formula	symmetry	expt.	theory	formation energy from the elements [eV atom⁻¹]
GeS₂	I4̄2d	GeS2 (P21/c): formation enthalpy -125 kJ/mol (at 298 K, by fluorine bomb calorimetry)	r²SCAN	-0.40
Ba₃MgZn₂O₆	P3₁12	-	r²SCAN	-2.45